Computed values

Compound	Symmetry	System	observed	Functional	Remark	Result
Mg2HfTiO6	P4/mmm	-	-	PBEsol	doubtful	hole effective mass mh* harmonically averaged over directions 1.611 m_0
InAlN2	P3m1	-	-	PBEsol	-	hole effective mass mh* harmonically averaged over directions 0.366 m_0
SnWO5	Pmn21	under uniaxial strain of -3.6% in the [001] direction	-	PBE	-	hole effective mass mh* harmonically averaged over directions 2.910 m_0
MgSO4	Cmcm	-1.5% biaxial strain in the (001) plane, other dimensions held	-	r2SCAN	-	hole effective mass mh* harmonically averaged over directions 1.999 m_0; strain energy per atom 4.629 meV/atom; mean in-plane stress σ∥ (positive = tensile) -3.983 GPa
LiSbF2Br2	P4mm	-	-	revPBE+D3(BJ)	doubtful	hole effective mass mh* harmonically averaged over directions 1.010 m_0
MgTiO3	R-3	on the lattice of MgSnO3	-	revPBE	doubtful	hole effective mass mh* harmonically averaged over directions 2.610 m_0
ScGaAlN3	P3m1	-	-	PBE	-	hole effective mass mh* harmonically averaged over directions 0.680 m_0; GH 128.9 GPa; VRH-averaged elastic modulus E 322.2 GPa; elastic constant C11 440.1 GPa; elastic constant C12 122.6 GPa
AlB3As4	P-43m	-	-	RPBE+D3	-	hole effective mass mh* harmonically averaged over directions 0.220 m_0
CdMn2O4	Fddd	-	-	WC	doubtful	hole effective mass mh* harmonically averaged over directions 1.756 m_0
Ge2Y2O5	P-3m1	-	-	LDA	-	hole effective mass mh* harmonically averaged over directions 1.420 m_0
MgSnO2	P4mm	-	-	LDA	doubtful	hole effective mass mh* harmonically averaged over directions 1.612 m_0
GaAlSb2	Pmc21	-	-	r2SCAN+D3(BJ)	-	hole effective mass mh* harmonically averaged over directions 0.162 m_0
ZnSnO3 (zinc tin trioxide)	R32	-	-	vdW-DF-cx	-	hole effective mass mh* harmonically averaged over directions 1.671 m_0
MgZn2Te3	P63mc	on the lattice of CdZn2Te3	-	PBEsol	-	hole effective mass mh* harmonically averaged over directions 0.258 m_0
ScNaF4	R-3m	uniaxially strained by +2.4% along [0001], zero transverse strain	-	PBE	doubtful	hole effective mass mh* harmonically averaged over directions 3.008 m_0
AlB3N4	Pmm2	P = 6 GPa	-	vdW-DF2	doubtful	hole effective mass mh* harmonically averaged over directions 1.221 m_0
HfZr3Se8	P-43m	-	-	AM05	doubtful	hole effective mass mh* harmonically averaged over directions 0.348 m_0
Pb2SSe	P4/nmm	-0.75% biaxial strain in the (001) plane	-	r2SCAN	-	hole effective mass mh* harmonically averaged over directions 0.142 m_0; strain energy per atom 1.548 meV/atom; mean in-plane stress σ∥ (positive = tensile) -1.147 GPa
KScZr2O6	Amm2	-	-	PBEsol	-	hole effective mass mh* harmonically averaged over directions 1.784 m_0
RbKAl2Cl8	Cmmm	-	-	LDA	-	hole effective mass mh* harmonically averaged over directions 3.120 m_0
RbCuMnS2	I-4m2	-	-	PBE	doubtful	hole effective mass mh* harmonically averaged over directions 0.690 m_0
HfO2 (hafnium dioxide)	Pbcn	P = 6 GPa	-	PBE	doubtful	hole effective mass mh* harmonically averaged over directions 2.947 m_0
MgCr2O4 (magnesium chromite)	I41/amd	+3% biaxial strain parallel to (001), zero out-of-plane strain	unstrained MgCr2O4 (I41/amd): ordered moment = 2.08 μB (for Cr, neutron diffraction)	mBJ	-	hole effective mass mh* harmonically averaged over directions 2.622 m_0; maximum site-projected spin moment 2.746 μB
Cu2CdSiSe4	I-4	uniaxially strained by +1.5% along [001], zero transverse strain	-	PBEsol	-	hole effective mass mh* harmonically averaged over directions 0.144 m_0; strain energy per atom 1.277 meV/atom; uniaxial stress (+ tensile, − compressive) 1.315 GPa